Computed values

DFT (LDA) run on Cs3KCl4 (Im-3m) finished: electron effective mass = 0.44 m_e
DFT-PBEsol run on Ac, film, in (110) orientation,, thickness ≈ 10 Å, Y substituted for the outermost Ac finished: average nearest-neighbor distance ⟨d_NN⟩ = 3.576 Å, thickness between the outermost atoms = 6.958 Å, substituent–host NN distance in the slab = 3.479 Å
DFT-PBE run on Ba2Ge (Pnma) finished: a-axis lattice constant = 8.572 Å, lattice constant b = 5.463 Å, length of lattice vector c = 10.22 Å, theoretical density = 4.822 g/cm3, average nearest-neighbor distance ⟨d_NN⟩ = 3.364 Å, shortest interatomic contact = 3.348 Å; vs measured: a = 8.38, b = 5.48, c = 10.04 Å (diffraction, on the paper's own axes)
PBE+D3(BJ) run on ordered Sn0.75Si0.25S2 (C2/m, No. 12) finished: ΔE_f = -0.57 eV atom⁻¹
SevenNet-l3i5 (machine-learned potential) run on Sr2HfZrO6 (I4/m) (remark: without LO-TO splitting) finished: top zone-centre optical mode = 794 cm⁻¹
DFT (LDA) run on ZrTiN (Pmn21, No. 31), (100) face, 7.9 Å thick film finished: calculated bandgap energy = 0.00 eV
DFT-PBE run on stishovite (SiO2), (110) face, 11.9 Å thick film finished: calculated min. direct gap = 3.973 eV; vs measured: bulk SiO2 (P42/mnm): optical gap 8.75 eV (single crystal, 290 K, optical absorption threshold)
DFT-PBEsol run on ordered KTa0.5Nb0.5O3 (P4/mmm, No. 123), neutral O monovacancy (VO) (next to 2 Ta), 30-atom host supercell finished: average outward breathing displacement of the defect's nearest neighbours = 0.135 Å, maximum atomic displacement in the host lattice = 0.140 Å
EAM (force field) run on PtAgCu2 (Pmm2, No. 25), (110) face, 6.6 Å thick film finished: surface energy γ = 1.60 J m-2
DFT-PBEsol run on rhombohedral BiAlO3 (R3c, No. 161), Hg atom occupying an Al lattice site (HgAl), 1 out of 8 finished: total magnetic moment per cell = 0.999 μB, largest local magnetic moment (spin contribution) = 0.163 μB
MACE-MPA-0 (machine-learned potential) run on Ge2BiSbTeSe4 (Cm) finished: frequency of the highest optical mode at Γ in the computed cell = 183.8 cm⁻¹
revPBE run on SnSi4Ge2C3 (Imm2, No. 44) finished: density of states N(E) averaged over approximately E_F ± 0.4 eV = 0.072 states/eV per atom